Crystal & Space group & System & Functional & Atomic volume [Å³/atom] & experiment \\
\hline
ordered Bi2Te0.5S2.5 & P21/m & - & r²SCAN+rVV10 & 26.9 & - \\
Ge8 Mg6 Ni18 Si7 & Pm-3 & spin polarisation off & r2SCAN meta-GGA & 12.7 & - \\
O7 P2 Si1 & R-3 & - & r2SCAN meta-GGA & 11.6 & O7 P2 Si1 (P21/c): volume = 10.88 Å³/atom (diffraction) \\
Ag2CuSeO4 & P-1 & - & r²SCAN+rVV10 & 13.5 & - \\
O6 Pd1 V2 Zn1 & C2/m & - & r²SCAN+U & 11.6 & - \\
FeBSe3 & Pmm2 & - & r²SCAN+rVV10 & 19.1 & - \\
Ca3 Fe4 La1 Sn12 & Pm-3n & - & r2SCAN meta-GGA & 23.0 & - \\
Ag2SiO5 & I41/a & - & r2SCAN meta-GGA & 12.7 & - \\
Mo1 Te1 & R-3 & - & r²SCAN+rVV10 & 26.6 & - \\
Mo1 O1 & I4132 & - & r2SCAN meta-GGA & 11.6 & - \\
Fe9 O16 V3 & P1 & - & r²SCAN+U & 10.8 & - \\
NiNb2N4 & Immm & - & r2SCAN meta-GGA & 14.4 & - \\
Se1 Si1 & P-1 & - & r²SCAN+rVV10 & 24.8 & - \\
K1 O3 Sb1 & R-3 & - & r2SCAN meta-GGA & 15.4 & volume = 15.11 Å³/atom (diffraction) \\
Y2Sc2ZrP3 & C2221 & - & r²SCAN+rVV10 & 19.6 & - \\
Fe3 Pt4 & R3 & - & r2SCAN meta-GGA & 14.2 & - \\
CoGeMo2Se6 & P-3m1 & - & r²SCAN+rVV10 & 20.1 & - \\
Ti15MnC8 & R3m & - & r2SCAN meta-GGA & 13.2 & - \\
Ga2 Nb3 S6 & R32 & - & r²SCAN+rVV10 & 20.5 & - \\
Al1 H4 Li3 & P-3m1 & spin polarisation off & r²SCAN+rVV10 & 8.8 & - \\
N5 Nb1 Ni1 Ti2 & C2/m & - & HSE06 hybrid DFT & 9.6 & - \\
Cu1 La1 S1 Se1 & Pmmn & - & r2SCAN meta-GGA & 22.9 & - \\
Cu3 O4 Ta1 & C2/c & - & r2SCAN meta-GGA & 13.0 & - \\
CaAl2SiC3 & Pnma & - & r2SCAN meta-GGA & 12.2 & - \\